First-principles data

We ran HSEsol on the BiPO₄ (100) surface (Cmcm) (thickness t = 3.5 Å) and found that its ionization energy is 8.32 eV.
When Zn₄CdSTe₄ (Cm) is calculated with r²SCAN, the lattice constant a is 7.412 Å, the lattice constant b is 4.287 Å, the lattice constant c is 17.76 Å, the density is 5.447 g/cm³, the mean distance to the nearest neighbour is 2.575 Å and the mean distance from Cd to its 4 nearest neighbours is 2.770 Å.
When a thin film exposing the (001) face of RhTi (approx. thickness 8 Å, Ir instead of the outermost Rh) is calculated with LDA, the work function is 4.22 eV.
We ran rev-vdW-DF2 on 16H polytype of CdI₂ (P6₃mc) and found that its calculated smallest direct gap is 2.334 eV. As measured, CdI2 (4-layer polytype, P-3m1) has a smallest direct gap of 3.6 eV (film, 150 nm, 295 K, optical absorption).
When a thin film exposing the (110) face of ZrHfCSi (ca. 12 Å thick, in the ordered crystal's own setting) is calculated with HSE06, the calculated band gap is 0.00 eV.
We ran r²SCAN on Ga₃In₃P₄Sb₂ (Cm) and found that its volume is 25.6 Å³/atom.
When the Au₂SrGe₂ (110) surface (P4/nmm) (thickness t = 8.9 Å) is calculated with HSE06, the density of states within about 0.2 eV of the Fermi level is 0.367 states/eV per atom.
When As_Si in AuIr₂Si₂ (I4/mmm) (substituted fraction x = 1/18) is calculated with HISS, the density of states within about 0.4 eV of the Fermi level is 0.138 states/eV per atom.
We ran r²SCAN on Pd_Hf× in InPd₆Hf (P4/mmm) (supercell of 32 atoms) and found that its density of states within about 0.4 eV of the Fermi level is 0.638 states/eV per atom.
When Cu₂MgCaP₂ (P3̄m1) is calculated with PET-OMAD-S (machine-learned potential), the bulk modulus is 83 GPa.
We ran r²SCAN on Fe7Al4Ge6 (Im-3m) (remark: doubtful) and found that its density of states within about 0.4 eV of the Fermi level is 0.407 states/eV per atom, its spin polarisation near the Fermi level is -57.77 % and its largest spin moment on one atom is 1.952 μB.
We ran LDA on the GaRu₂V₂ (010) surface (Cmcm) (thickness t = 10.6 Å) and found that its density of states within about 0.2 eV of the Fermi level is 1.092 states/eV per atom.
We ran PET-OMAD-S (machine-learned potential) on GaIr₂YCa (Imm2) and found that its formation energy is -0.70 eV/atom.
We ran MS1 on the (11-20) surface of Zr4RuAlC2 (P-6m2) (8.1 Å film) and found that its work function is 3.00 eV.
We ran r2SCAN+D3(BJ) on PuI₃ (Cmcm) and found that its largest spin moment on one atom is 4.934 μB.
We ran GAM on Ti3MoC3N (Cm) and found that its density of states within about 0.4 eV of the Fermi level is 0.379 states/eV per atom.
We ran r2SCAN+D3(BJ)-ATM on P substituting for Te in AuSbTe (C2/c) (1 in 12) and found that its calculated widest gap near the Fermi level is 0.423 eV and its calculated gap between filled and empty levels is 0.000 eV.
When Sb_Se in Cd₃MgSe₄ (P4̄3m) (substituted fraction x = 1/16) is calculated with HSE06, the calculated widest gap near the Fermi level is 1.425 eV and the calculated gap between filled and empty levels is 0.000 eV.
We ran HSE06 on the CuIrB (100) surface (Fdd2) (thickness t = 8.6 Å) and found that its density of states within about 0.2 eV of the Fermi level is 0.226 states/eV per atom.
We ran GGA-PBEsol on Fe₂LaSi (R3̄m) and found that its calculated band gap is 0.00 eV.
When Zr2PtPdGa2 (P-6m2) is calculated with HSE06, the calculated band gap is 0.00 eV.
We ran r²SCAN on MgSrBa₂ (P4mm) and found that its lattice constant a is 4.327 Å and its lattice constant c is 11.14 Å.
We ran r²SCAN on V_Ti× in Cu₄RhTi (F4̄3m) (supercell of 24 atoms) and found that its density of states within about 0.4 eV of the Fermi level is 0.608 states/eV per atom.
We ran HSE06 on AlTlFr₂F₆ (Fm3̄m) and found that its lattice constant a is 9.224 Å, its density is 6.697 g/cm³, its mean distance to the nearest neighbour is 2.218 Å and its shortest distance between two atoms is 1.829 Å.
When Au_Ir in Ir₃Hf₅ (P6₃/mcm) (16.7% Au doping) is calculated with MN12-L, the density of states within about 0.4 eV of the Fermi level is 0.827 states/eV per atom.
When Ag_Ni (next to 4 Mn, 4 Ni and 4 Pt) in Ni₄Pt₃Co₂Mn₃ (P4mm) (25% Ag doping) is calculated with GGA-PBEsol, the density of states within about 0.4 eV of the Fermi level is 1.069 states/eV per atom, the spin polarisation near the Fermi level is 9.14 %, the net spin moment of the cell is 14.2 μB and the largest spin moment on one atom is 3.693 μB.
We ran GGA-PBEsol on Ni₅Pt₄ (I4/mmm) and found that its bulk modulus is 249 GPa.
When Ga₂ZrHf (I4₁md) is calculated with MACE-MPA-0 (machine-learned potential), the bulk modulus is 107 GPa.
When Pb_In (site 6 of 7) in GaIn₇As₆Sb₂ (Pm) (substituted fraction x = 1/14) is calculated with r2SCAN+rVV10+SOC (remark: doubtful: it includes the strain energy of another functional's geometry), the substitution energy is 1.34 eV.
When V_Te× (next to 1 Mo and 2 Ta) in Mo₃TaSe₆Te₂ (Cm) (supercell of 24 atoms) is calculated with HSEsol (remark: doubtful: the average over energy may be far from the value at the Fermi level itself, and can even change the other way), the density of states within about 0.4 eV of the Fermi level is 0.099 states/eV per atom.
When the VO₂ (010) surface (P1̄) (thickness t = 15.0 Å) is calculated with HSE06, the largest spin moment on one atom is 1.556 μB.
When ZrClBr₂ (Cmcm) is calculated with r2SCAN+D3(BJ) (remark: doubtful: the cell's symmetry or starting geometry may have kept it from a lower structure), the density of states within about 0.4 eV of the Fermi level is 0.556 states/eV per atom.